DFT results

compound	space group	case	theory	remark	result	lab value
CoAl2Nb	I4/mmm, #139	alternating spin-up and spin-down (110) planes	rMS-RPBEl	-	magnetic moment 0.00 μB per atom	-
4H-Ge	-	uniaxial strain ε = +1% along [0001]	DFT-r2SCAN	-	computed min. direct gap 0.179 eV	-
CuPtCo3	R3m, #160	at 2.5 GPa	PBEsol+DMFT	-	max. long-lived d moment (PM state) 1.307 μ_B; largest instantaneous d-shell moment m_inst 1.784 μ_B; quasiparticle mass renormalization 3.047	-
Ir7Ru	Fm-3m, #225	-	GFN1-xTB (tight binding)	-	atomic volume 15.0 A^3/atom	-
Ag3PSe4	P-43m, #215	-	SG4	-	ΔEf 0.01 eV atom⁻¹	-
AlGa4BP4Sb2	Cm, #8	-	DFT-r2SCAN	-	atomic volume 21.2 A^3/atom	-
Ti4GaSn	P-6m2	-	DFT-r2SCAN	-	589 nm reflectivity 53.48 %; refractive index at 589 nm 3.568; extinction coefficient at 589 nm 3.132; refractive index at 193 nm 2.085; extinction coefficient at 193 nm 2.346	-
MnPt2Al	Cmmm	+3% biaxial strain in the (010) plane	DFT-PBEsol	not the ground state	atomic volume 14.5 A^3/atom	-
Cd3Zn5Se4Te4	R3m	-1.5% uniaxial strain along [0001]	DFT-r2SCAN	-	average transverse strain 0.430 %	-
WSr3O6	C2/m, #12	-	SevenNet-l3i5 (machine-learned potential)	-	frequency of the lowest Γ-point optical mode (negative values denote imaginary frequencies) 70.36 cm⁻¹	-
Ti2SnSe6	P-31m	on the lattice of Hf2SnSe6	r²SCAN+D3(BJ)	-	computed band gap 0.00 eV	-
Zr4N4AtI3	Pmm2, #25	-	rev-vdW-DF2	-	atomic volume 24.6 A^3/atom	-
RbSO4F	P-1, #2	-	DFT-r2SCAN	doubtful	effective mass of electrons 6.81 m₀	-
L10 PtCo	P4/mmm, #123	[100], [001] shear strain component = +2.25%	r²SCAN+SOC	-	magnetic moment 1.21 μB per atom	unstrained PtCo (P4/mmm): net moment 1.2 μB/atom
C4H12I6O4Ta2	P-1, #2	-	r²SCAN+D3(BJ)	-	ΔEf -0.75 eV atom⁻¹	-
Ti6ZrC2N5	Cm, #8	-	PET-OMat-S (machine-learned potential)	-	ΔEf -1.53 eV atom⁻¹	-
NiCdC2O6	R-3, #148	-	SevenNet-0 (machine-learned potential)	-	VRH shear modulus G 35.50 GPa; Hill Young's modulus EH 95.25 GPa; elastic tensor component C11 196.0 GPa; elastic tensor component C12 100.5 GPa; elastic tensor component C13 71.47 GPa; elastic tensor component C33 99.20 GPa	-
monoclinic Ga2S3	-	biaxially strained by +1.2% in the (001) plane	DFT-PBEsol	-	harmonic mean of the directional hole effective masses 0.698 m₀; strain energy 0.891 meV/atom; half-trace of the in-plane stress tensor (compression negative) 0.768 GPa	-
AuIrF6	R-3, #148	-	DFT-PBEsol	-	K0 26 GPa	-
TlMoOCl4	C2, #5	uniaxial strain ε = +2% along [001]	rev-vdW-DF2	-	computed band gap 0.15 eV	-
CuNiCoAl	Pmmm, #47	-	DFT-PBEsol	-	Poisson's ratio (Hill) 0.334; polycrystalline P-wave velocity 6.058 km s⁻¹; polycrystalline transverse sound velocity 3.024 km s⁻¹; θD from the mean sound velocity 452.6 K	-
TaLaO4	Pbca, #61	biaxially strained by +2.4% in the (001) plane	DFT-HSE06	-	lattice constant a 7.710 Å; unit-cell parameter b 8.087 Å; lattice parameter c 10.90 Å; density 7.505 g cm⁻³; average nearest-neighbor distance ⟨dNN⟩ 2.020 Å; shortest Ta–neighbor distance in the first coordination shell 1.905 Å	TaLaO4 (Pbca): a = 7.464, b = 7.829, c = 11.218 Å (diffraction, on the paper's own axes)
Ta3Si5C8	P3m1, #156	-	vdW-DF2	-	near-Fermi-level density of states (DOS, window half-width ≈ 0.4 eV) 0.301 states/eV per atom	-
HfFe4Zn2Ge	P4/mmm	-	vdW-DF2	doubtful: it relaxed to a cell whose proportions differ from the given one's by over 8%	computed band gap 0.00 eV	-
C26H26S2	P-1, #2	at 4 GPa	SCC-DFTB+LJ (tight binding)	-	harmonic mean of the directional hole effective masses 2.877 m₀	-
C2H12F6N6Ti	C2/m, #12	biaxially strained by -1.2% in the (001) plane	r²SCAN+D3(BJ)	doubtful	harmonic mean of the directional hole effective masses 2.335 m₀	-
CuZnS2O8	C2/m	+2.25% biaxial strain in the (001) plane, other dimensions held	HISS	-	maximum site-projected spin moment 0.846 μ_B	-
Au2Pd6Re	C2/m, #12	biaxially strained by +1% in the (010) plane	TPSS	-	near-Fermi-level density of states (DOS, window half-width ≈ 0.2 eV) 1.179 states/eV per atom	-
GeSnO3	R3m, #160	-	GW (G₀W₀@HSE06)	-	computed min. direct gap 4.630 eV	-
C22H14N2	P21/c, #14	at 1 GPa	DFT (LDA)	doubtful	harmonic mean of the directional hole effective masses 2.220 m₀	-
Cu3AuPd	C2/c, #15	-	PET-MAD-S 1.6 (machine-learned potential)	-	frequency of the lowest Γ-point optical mode (negative values denote imaginary frequencies) 55.95 cm⁻¹	-
Rb2Sb2SSe3	P1, #1	-	MS2	-	computed min. direct gap 1.776 eV	-